VMo4Si10 (I4/mmm), As substituting for Si (site 1 of 5), 5% As by HSE → DOS within ~0.4 eV of EF 0.129 states/eV per atom
zinc metatitanate (P-1), neutral missing oxygen atom (2-fold site), 30-atom cell, chemical potentials of the pure elements by AM05 (remark: doubtful: it includes the strain energy of another functional's geometry) → energy of formation 4.6 eV
Sc2SiSe (R-3m), (11-20) face, film thickness 7.6 Å by GGA-PBEsol → DOS within ~0.2 eV of EF 0.477 states/eV per atom
TiO2(B) (C2/m), V substituting for Ti (5-fold site), 1 in 12 by r²SCAN+rVV10 → theoretical E_gap (HOMO-LUMO) 1.176 eV
rhodium indium sulfide RhIn2S4 (Imma), nitrogen replacing sulfur (next to 3 In and 1 Rh), 1 out of 16 by r²SCAN+SOC (remark: doubtful: it includes the strain energy of another functional's geometry) → substitution energy E_sub 1.8 eV
InAl8 (I4/mmm) by r²SCAN → V/N 17 Å^3/atom
erbium manganese silicide ErMn2Si2 (I4/mmm), (100) face, film thickness 5.7 Å by GGA-PBEsol → net spin moment 1.4 μB/atom
WRh2Cu, (100) film, about 8 Å thick ({110} on the underlying tetragonal axes) by WC → WF 4.9 eV
Nb2SSeTe2 (P3m1), neutral Se-on-Te antisite (site 1 of 2), 24-atom cell by r²SCAN+D3(BJ) → average outward breathing displacement of the defect's nearest neighbours -0.126 Å, maximum host-atom displacement 0.129 Å
wurtzite-stannite MgCu2SiS4, arsenic replacing sulfur (site 2 of 3), 1 out of 16 by HSE → theoretical largest energy gap near the Fermi level 2.406 eV, theoretical E_gap (HOMO-LUMO) 0.000 eV; vs observed: undoped MgCu2SiS4 (orthorhombic, Pmn21): band gap = 3.2 eV
rhodium diarsenide (P21/c), (001) face, film thickness 11.2 Å by vdW-DF-cx (remark: doubtful: it includes the strain energy of another functional's geometry) → E_surf 1.4 J m⁻²
ScTi2N2 (Immm) by PET-MAD-S 1.6 (machine-learned potential) (remark: without LO-TO splitting) → top zone-centre optical mode 570 cm⁻¹
Au5Ag5Al2 intermetallic (C2/m), mercury replacing aluminum, 1 out of 6 by HSEsol → DOS within ~0.4 eV of EF 0.230 states/eV per atom
Mo5Pt4 (I4/mmm), (110) surface, 5.9 Å film by HISS → WF 4.4 eV
cesium mercury indium selenide CsHg2InSe4 (I222), gold replacing mercury, 1 out of 8 by GGA-PBEsol → unit-cell parameter a 6.826 Å, unit-cell parameter b 8.373 Å, length of lattice vector c 9.145 Å, average distance from the dopant site to its 2 nearest neighbors 2.401 Å, ΔV_atom/V_atom -0.824 %
gallium aluminum nitride GaAl2N3 (P31m), phosphorus replacing nitrogen (next to 2 Al and 2 Ga), 1 out of 18 by DD-r²SCANH → theoretical largest energy gap near the Fermi level 4.442 eV, theoretical E_gap (HOMO-LUMO) 4.442 eV; vs observed: GaAl2N3 (alloy, P63mc): band gap = 4.87 eV (film, optical transmittance and reflectance)
Ca2PtAu (P4/mmm), (110) surface, 7.4 Å film by HSE03 (remark: doubtful: it includes the strain energy of another functional's geometry) → E_surf 0.7 J m⁻²
ordered GaP0.2Sb0.8 (Imm2), (100) face, film thickness 8.5 Å by PET-MAD-S 1.6 (machine-learned potential) → E_surf 0.6 J m⁻²
Au3Ag8 intermetallic, (100) slab, ~9 Å thick ({510} of the parent cubic lattice) by DFT-LDA → DOS within ~0.2 eV of EF 0.271 states/eV per atom
Zr2CrN3 (Immm), (010) surface, 9.0 Å film by HSE → DOS within ~0.2 eV of EF 0.203 states/eV per atom, highest spin moment of any atom 3.237 Bohr magnetons
YScAg4 (P4/mmm) by HSE (remark: doubtful: it includes the strain energy of another functional's geometry) → formation energy -0.3 eV per atom
ordered InP0.25As0.75 (Pm), neutral hydrogen interstitial, 32-atom cell, chemical potentials of the pure elements by r²SCAN (remark: doubtful) → energy of formation 1.4 eV
NiAgCu5 intermetallic (I4mm), (100) face, film thickness 6.6 Å by SevenNet-0 (machine-learned potential) → E_surf 1.5 J m⁻²
tantalum tungsten chromium nitride Ta2W3CrN6 (C2/m) by PET-OMat-S (machine-learned potential) → formation energy -0.5 eV per atom